According to HSE06+D3(BJ), WHfS4 [P-6m2] has an average volume per atom of 19 Å3/atom.
At the PBEsol level, Al₂BP₂As [I4̄m2, no. 119] ((001) biaxial strain, ε = -0.8%) shows an average volume per atom of 18 Å3/atom.
According to WC, Ba₄In₃Ga₃Si₂ [Imm2, no. 44] has an average volume per atom of 30 Å3/atom.
According to r2SCAN, PbGeSi₄ [Imm2, no. 44] has an average volume per atom of 23 Å3/atom.
At the optPBE-vdW level, Re₃S₅Se [P3m1, no. 156] shows an average volume per atom of 19 Å3/atom.
According to r2SCAN, NiAgCu₃ [Imm2, no. 44] ((001) biaxial strain, ε = -3%) has an average volume per atom of 12 Å3/atom.
Experiment gives unstrained TeO2 (P41212) a volume of 14.66 Å³/atom (diffraction). At the SOGGA level, TeO₂ [Fdd2, no. 43] ([010] axis strained uniaxially by +2%) (remark: doubtful: it relaxed to a cell whose proportions differ from the given one's by over 8%) shows an average volume per atom of 15 Å3/atom.
At the OFR2 level, RuCo₂Ag [P3m1, no. 156] shows an average volume per atom of 13 Å3/atom.